Formula  Space group  System  measured  Method  Remark  Result
Au (gold)  -  -  volume 16.96 Å³/atom (diffraction)  DFT-LDA  -  volume 16.6 Å³/atom
LiC  Immm, orthorhombic  +3% biaxial strain in the (010) plane, other dimensions held  -  DFT (PBEsol)  -  static dielectric constant 6.6
AgInPBr  P2/m  -  -  PBEsol+D3(BJ)  -  density of states within about 0.4 eV of the Fermi level 0.282 states/eV per atom
CuFeP2O7  C2  -  -  MACE-MPA-0 (machine-learned potential)  without LO-TO splitting  highest zone-center phonon 1048 cm-1
InGaAl2N4  Cm  -1% biaxial strain in the (001) plane  -  DFT (PBE)  -  electron effective mass 0.19 m_e
LiCo2GaO4  C2/m, monoclinic  +3% biaxial strain in the (001) plane, other dimensions held  -  r2SCAN meta-GGA  doubtful  density of states within about 0.2 eV of the Fermi level 0.053 states/eV per atom
ordered AlP0.5As0.5  P-4m2, tetragonal  +1% uniaxial strain along [110]  -  DFT (PBE)  -  energy relative to the unstrained cell 0.542 meV/atom; uniaxial stress, positive in tension 0.805 GPa
GaAlPAs  Pmm2  -2.4% uniaxial strain along [010], other dimensions held  -  DFT (PBEsol)  doubtful  static dielectric constant 12.2
Ba6AgIn  P-6m2, hexagonal  -  -  DFT (PBEsol)  -  density of states within about 0.2 eV of the Fermi level 1.427 states/eV per atom
SrTiO3 (strontium titanium trioxide)  P4mm, tetragonal  -  SrTiO3 (Pm-3m): volume 11.91 Å³/atom (diffraction)  DFT (PBEsol)  -  volume 11.8 Å³/atom
Ga2PAs  P3m1  -  -  DFT (PBEsol)  without LO-TO splitting  highest zone-center phonon 349 cm-1
rocksalt carborundum  Fm-3m, cubic  -  -  DFT (PBE)  -  density of states within about 0.2 eV of the Fermi level 0.144 states/eV per atom
NiCu  Cmmm  -  -  DFT (PBE)  doubtful  density of states within about 0.2 eV of the Fermi level 0.858 states/eV per atom
MgHf2O5  Cmcm, orthorhombic  +1% biaxial strain in the (010) plane  -  SevenNet-0 (machine-learned potential)  -  volume 13.7 Å³/atom
ScIn2GaO6  R3  -  -  DFT-LDA  -  electron effective mass 0.26 m_e
Li2BiNbO6  R-3, rhombohedral  -  -  PET-OMAD-S (machine-learned potential)  -  bulk modulus 119 GPa